First-principles data

crystal	space group	case	expt.	functional	remark	theoretical band gap [eV]
Pb₄CdS₄Se	R3m, no. 160	+2.25% uniaxial strain along [11-20]	-	GW (G0W0@r²SCAN)	-	0.93
Au₄Hf	I4/mmm, no. 139	-	-	HSE06	-	0.00
AlHf₄C₃	P6₃/mmc, no. 194	on the lattice of Hf4InC3	-	r2SCAN	-	0.00
SnAgZr	I4/mmm, no. 139	-	-	OFR2	-	0.00
RuSrTeO₆	P312, no. 149	-	-	mTASK	-	0.69
wolframite-type TaGaO₄	P2/c, no. 13	+1% biaxial strain in the (001) plane	unstrained TaGaO4 (P2/c): band gap 4.61 eV (powder, diffuse reflectance)	mBJ	-	5.06
Ag₂MgBaAs₂O₈	P-3, no. 147	-	-	HSE06	-	3.54
Al₃Fe₂RhZr₃	P-62m, no. 189	-	-	PBEsol	-	0.00
SnZrSr₂O₆	C2/m, no. 12	-	-	DSH	-	7.25
Cd₄SrBaO₆	C2/m, no. 12	-	-	r2SCAN	-	1.36
HfMnRhFe	P4222	-	-	mBEEF	-	0.00
SiH4	C2/c	at 4 GPa	-	HSE06+D3	-	5.85
Sr2WTiO6	C2/m	-2.4% uniaxial strain along [100]	-	HISS	-	0.00
CuAsSe₄	C2/m, no. 12	+1.8% shear strain between [100] and [010]	-	HSE06	-	0.00
Mg₂Ca₂SiGe	Pmc2₁, no. 26	-	-	B3LYP	doubtful	0.81
SnGa₃Ag₂Zr₂	Fmmm, no. 69	-	-	vdW-DF-cx	-	0.00
Na2Ba2UO2S4	P-1	+3% biaxial strain in the (001) plane	-	rSCAN	-	1.45
Pd₂SrSi₂	P4/nmm, no. 129	+1.12% shear strain between [001] and [110]	-	HSE06	-	0.00
Fe₁₇Sc₂	R-3m, no. 166	on the lattice of Y2Fe17	-	HSE06	-	0.00
MoNb₂O₆	P-31m, no. 162	P-31m order with 67% unlike pairs	-	r2SCAN	-	0.00
Cu₄PdU	F-43m, no. 216	-	-	r2SCAN	-	0.21
Hf2Mn3Fe	R-3m	+2.25% biaxial strain in the (10-10) plane, other dimensions held	-	PBEsol+DMFT	-	0.00
CuTi2Sb3	P-4m2	+1.8% shear strain between [100] and [001]	-	HSE06	-	0.00
Mo₃Nb₂Se₁₀	Cm, no. 8	-3.6% biaxial strain in the (001) plane	-	r²SCAN+rVV10	-	0.00
chalcopyrite GaAgS₂	-	-	band gap 2.6 eV	HSE06	-	2.27
Cu₄Hf₃SiGe	P-6, no. 174	-	-	HSE06	-	0.00
C-type Y₂O₃	-	-	band gap 5.6 eV (approximate value)	HSE06@PBE	-	5.70
NiSr₂O₂Br₂	I4/mmm, no. 139	no spin	-	LDA	-	0.00
Pt₂TaS₃Se₃	Cm, no. 8	+1.2% biaxial strain in the (100) plane	-	HSE06+D3(BJ)	-	0.00
Sn₂As₂Te₅	P-3m1, no. 164	-0.5% biaxial strain in the (0001) plane	-	HSE06	doubtful	0.28
Pt₂K₄Te₃Se	Cm, no. 8	+0.8% biaxial strain in the (100) plane	-	PBEsol	-	0.73
SnTeS4	P1	-	-	PBE0	-	2.44